First-principles data

We ran HSE06 on a (001)-oriented Bi₃PS₃ surface (space group P2₁/m) (top layer Bi, then 2 S, from the bulk band edges) and found that its E_vac − E_CBM is 4.34 eV.

When the (101) surface plane of barium calcium tungstate (Ba₂CaWO₆) (space group I4/m) (top layer a half-occupied layer of Ca, then BaO, from the bulk band edges) is calculated with r²SCAN, the E_vac − E_CBM is 0.15 eV.

We ran r2SCAN+U on the (111̄) surface plane of magnesium manganite (MgMn₂O₄) (space group Cm) (top layer a half-occupied layer of Mg, then Mn₂O₄, from the bulk band edges) and found that its E_vac − E_CBM is 3.90 eV.

When the (100) surface plane of protactinium tetrachloride (PaCl₄) (space group I4₁/amd) (top layer Cl, then PaCl₂, from the bulk band edges) is calculated with r2SCAN+rVV10, the E_vac − E_CBM is 5.48 eV.

When the (101) surface plane of strontium orthoplumbate (Sr₂PbO₄) (space group Pbam) (top layer O, then O, from the bulk band edges) is calculated with HSE06, the E_vac − E_CBM is 2.70 eV.

We ran HSE06 on the (103) surface plane of barium manganese arsenide (BaMn₂As₂) (space group I4/mmm) (top layer Mn, then As, from the bulk band edges) and found that its E_vac − E_CBM is 2.93 eV.

When the (010) surface of Ba3BiRuIrO9 (space group Cc) (ending in half a plane of Ba2Bi2O2 over 4 O, from the bulk band edges) is calculated with r²SCAN, the E_vac − E_CBM is 2.71 eV.

We ran HSE06 on a (100)-oriented BaMn₃(P₂O₇)₂ surface (space group P2₁/c) (top layer a half-occupied layer of MnO₂, then O, from the bulk band edges) and found that its E_vac − E_CBM is 2.52 eV.

We ran HSE06 on the (101) surface of LiCa2InGe2 (space group Pnma) (ending in Li over LiGe, from the bulk band edges) and found that its E_vac − E_CBM is 2.92 eV.

When a (101̄)-oriented Sr₂TmSbO₆ surface (space group P2₁/c) (top layer O, then O and O, from the bulk band edges) is calculated with HSE06 (remark: 4f levels left out), the E_vac − E_CBM is 1.52 eV.

When a (001)-oriented BeCdGe₂P₄ surface (space group I4̄) (top layer a half-occupied layer of P, then CdGe, from the bulk band edges) is calculated with r²SCAN, the E_vac − E_CBM is 4.25 eV.

When a (310)-oriented cubic cadmium indium sulfide surface (top layer a half-occupied layer of InS₂, then S, from the bulk band edges) is calculated with HSE06, the E_vac − E_CBM is 4.78 eV.

When the (001) surface of Mg3ZnO4 (space group P4/mmm) (ending in MgO over MgO and MgO, from the bulk band edges) is calculated with HSE06, the E_vac − E_CBM is 0.83 eV.

We ran r²SCAN on a (001)-oriented Cu₂Sc₂O₅ surface (space group Pna2₁) (top layer a half-occupied layer of O, then Cu, from the bulk band edges) and found that its E_vac − E_CBM is 4.70 eV.

We ran HSE06 on a (110)-oriented ordered GaSb₀.₁₂₅As₀.₈₇₅ surface (space group F4̄3m) (top layer Ga₄As₄, then Ga₄SbAs₃, from the bulk band edges) and found that its E_vac − E_CBM is 4.21 eV.

We ran r²SCAN on a (001)-oriented Ti₂Ni₂GaSb surface (space group I4̄2d) (top layer Ti, then GaSb, from the bulk band edges) and found that its E_vac − E_CBM is 3.88 eV.

We ran HSE06 on the (110) surface of CdZnGe2P4 (space group I-4) (ending in CdGeP2 over P, from the bulk band edges) and found that its E_vac − E_CBM is 3.74 eV.

We ran r2SCAN+rVV10 on the (110) surface of AgSbO(SeO3)2 (space group Cmcm) (ending in O over half a plane of Ag, Se and 3 O, from the bulk band edges) and found that its E_vac − E_CBM is 4.03 eV.

When a (100)-oriented Bi₂S₆O₂₁ surface (space group P1̄) (top layer 2 O (out of SO₂), then O (out of SO), O, S (out of SO), S (out of SO₂) and 2 O, from the bulk band edges) is calculated with r²SCAN, the E_vac − E_CBM is 3.90 eV.

We ran HSE06 on a (101̄0)-oriented Ca₄V₂O₉ surface (space group P3̄c1) (top layer 2 Ca, then O, from the bulk band edges) and found that its E_vac − E_CBM is 0.75 eV.

We ran HSE06 on the (10-10) surface of Na6CoS4 (space group P63mc) (ending in Na over 2 Na, from the bulk band edges) and found that its E_vac − E_CBM is 0.80 eV.

When the (100) surface of Sr2P2O7 (space group Pnma) (ending in O (out of SrO) over P, 2 O, O, Sr (out of SrO), 2 O, Sr, PO, PO, Sr, 2 O and SrO, from the bulk band edges) is calculated with r²SCAN, the E_vac − E_CBM is 2.44 eV.

When the (201) surface plane of antimony selenide (Sb₂Se₃) (space group C2/m) (top layer Se, then Se and Sb, from the bulk band edges) is calculated with r2SCAN+rVV10, the E_vac − E_CBM is 4.66 eV. Measurements on Sb2Se3 (Pnma) find an electron affinity of 4.15 eV.

We ran HSE06 on a (100)-oriented monoclinic gallium oxide surface (top layer O, then GaO, from the bulk band edges) and found that its E_vac − E_CBM is 3.89 eV. Measurements on it find an electron affinity of 4 eV (single crystal, (100) face, photoemission spectroscopy).